Simulation summary

compound & symmetry & system & theory & remark & result & experiment \\
\hline
L12 MnPt3 & Pm-3m & +2% biaxial strain in the (111) plane & PBEsol+SOC & - & magnetization M 1.05 μ_B/atom & unstrained MnPt3 (Pm-3m): saturation moment per atom = 1.01 μB \\
Cl1 Cu1 O2 Sr2 & R3̄m & - & r2SCAN meta-GGA & - & theoretical direct band gap 2.927 eV & - \\
Ba2 Mg1 Si1 & Amm2 & - & DFT (PBEsol) & - & lowest Γ-point phonon frequency excluding acoustic modes (imaginary reported as negative) 56.54 cm⁻¹ & - \\
YRhAuCd & Pmmm & - & DFT (PBEsol) & - & heat of formation -0.52 eV atom⁻¹ & - \\
Pb6CdSTe6 & R3m & +1.5% biaxial strain in the (0001) plane & DFT (PBEsol) & - & lowest Γ-point phonon frequency excluding acoustic modes (imaginary reported as negative) 22.52 cm⁻¹ & - \\
Cd1 F2 N2 & C2/m & - & SevenNet-0+D3(BJ) (machine-learned potential) & doubtful: the result may have an error that comes from the set-up or the analysis & maximum zone-centre phonon frequency ω_max of the modelled cell 2468 cm⁻¹ & - \\
Ag3 Ba2 Cu1 O4 & C2/m & - & DFT (PBEsol) & - & longitudinal sound velocity v_l (polycrystalline) 3.743 km s⁻¹; v_t (polycrystal) 1.736 km s⁻¹; Θ_D (elastic) 224.2 K & - \\
Ga2O3 & P63/mmc & - & HSEsol & - & theoretical band-gap energy 3.85 eV & Ga2O3 (monoclinic, C2/m): band gap = 4.9 eV \\
La4 N2 S3 & C2/c & -1.5% uniaxial strain along [010] & TASK & - & theoretical direct band gap 2.867 eV & - \\
Hf1 Ta2 & P6̄2m & - & WC & - & theoretical band-gap energy 0.00 eV & - \\
yttrium(III) sulfide & C2/m & - & HSE06+BSE & - & 589 nm refractive index with excitonic contributions included 2.687 & Y2S3 (P21/m): refractive index = 2.61 (at 589 nm) \\
Na2 Nb1 O4 Tl1 & I4̄2m & - & GAM & - & lowest Γ-point phonon frequency excluding acoustic modes (imaginary reported as negative) 49.37 cm⁻¹; ⟨ε_∞⟩ 3.546; long-wavelength index of refraction (isotropic average) 1.883; birefringence (n_e − n_o) -0.068 & - \\
Cu1 Nb3 Ru2 & P4/mmm & - & PET-MAD-S 1.6 (machine-learned potential) & - & atomic volume 15.5 Å³/atom & - \\
Cu3In2 & C2/m & - & DFT (PBEsol) & - & atomic volume 15.7 Å³/atom & - \\
CuLuS2 & R-3m & - & r2SCAN meta-GGA & - & atomic volume 18.3 Å³/atom & CuLuS2 (Pnma): volume = 20.06 Å³/atom (diffraction) \\
Hf2 Ir1 Si2 & Immm & - & r2SCAN meta-GGA & - & calculated density 12.38 g cm⁻³; mean nearest-neighbour distance 2.540 angstrom; lattice parameter a 3.769 angstrom; cell length b 5.284 angstrom; lattice parameter c 8.153 angstrom; mean bond length between the Ir site and its 4 nearest neighbours 2.383 angstrom & - \\